Simulation summary

- As₂SeSn₄ (R-3m, No. 166): r2SCAN+rVV10 density 6.50 g/cm³, energy relative to the most stable decomposition products 29 meV per atom, cohesive energy 3.41 eV/atom, density of states at the Fermi energy 0.21 per eV per atom
- La2Zr4Ti2N9 (C2/m): GGA-PBEsol density 6.45 g/cm³, energy relative to the most stable decomposition products 101 meV per atom, density of states at the Fermi energy 0.30 per eV per atom
- AgAlBeMgTe₄ (Pc, No. 7): r2SCAN+rVV10 density 4.89 g/cm³, energy relative to the most stable decomposition products 19 meV per atom, cohesive energy 3.38 eV/atom
- CsS₆Se₈Sn₇ (P-3, No. 147): r2SCAN+rVV10 density 3.83 g/cm³, energy relative to the most stable decomposition products 41 meV per atom, cohesive energy 3.49 eV/atom, density of states at the Fermi energy 0.24 per eV per atom
- Mn3Fe2Ge2Si (Cmcm): r²SCAN density 7.10 g/cm³, energy relative to the most stable decomposition products 19 meV per atom, cohesive energy 4.14 eV/atom, density of states at the Fermi energy 0.48 per eV per atom
- Ni₂TiO₄ (nickel orthotitanate) (Fd-3m, No. 227): r2SCAN+U density 5.23 g/cm³, energy relative to the most stable decomposition products 3 meV per atom
- hexagonal Al₄C₄Si: r²SCAN density 3.04 g/cm³, energy relative to the most stable decomposition products 51 meV per atom, cohesive energy 5.69 eV/atom [measured: density = 3.03 g/cm³ (hexagonal)]
- N₁₁Si₆Y₃ (P4bm, No. 100): r²SCAN density 4.12 g/cm³, energy relative to the most stable decomposition products -43 meV per atom, cohesive energy 6.18 eV/atom
- C₃Y₈ (R-3m, No. 166): r2SCAN+D4 density 4.52 g/cm³, energy relative to the most stable decomposition products 44 meV per atom, density of states at the Fermi energy 0.66 per eV per atom
- Ca₃Ge₂Li₄N₆ (C2/m, No. 12): r²SCAN density 3.56 g/cm³, energy relative to the most stable decomposition products -35 meV per atom, cohesive energy 4.09 eV/atom
- CrMn (Pm-3m, No. 221): r²SCAN density 6.30 g/cm³, energy relative to the most stable decomposition products 23 meV per atom, cohesive energy 3.34 eV/atom, density of states at the Fermi energy 0.66 per eV per atom
- Mn4MoN5 (I4/m): r²SCAN density 6.76 g/cm³, energy relative to the most stable decomposition products 111 meV per atom, cohesive energy 4.75 eV/atom, density of states at the Fermi energy 0.33 per eV per atom
- Ca3SiO5 (P63mc): r²SCAN density 3.10 g/cm³, energy relative to the most stable decomposition products 28 meV per atom, cohesive energy 6.07 eV/atom [measured: Ca3SiO5 (hatrurite, R3m): density = 3.139 g/cm³ (298 K)]
- La2O3 (Pnma): r²SCAN density 6.80 g/cm³, cohesive energy 6.86 eV/atom [measured: La2O3 (P-3m1): density = 6.51 g/cm³ (approximate), cohesive energy = 7.03 eV per atom (with the zero-point motion left in, extrapolated to 0 K, from enthalpies of formation and atomisation)]
- In₄S₃Se₃ (I4₁md, No. 109): r2SCAN+rVV10 density 5.26 g/cm³, energy relative to the most stable decomposition products -5 meV per atom, cohesive energy 3.52 eV/atom
- CsVO₃ (caesium metavanadate) (Pbcm, No. 57): r2SCAN+rVV10 density 4.13 g/cm³, energy relative to the most stable decomposition products -22 meV per atom, cohesive energy 5.44 eV/atom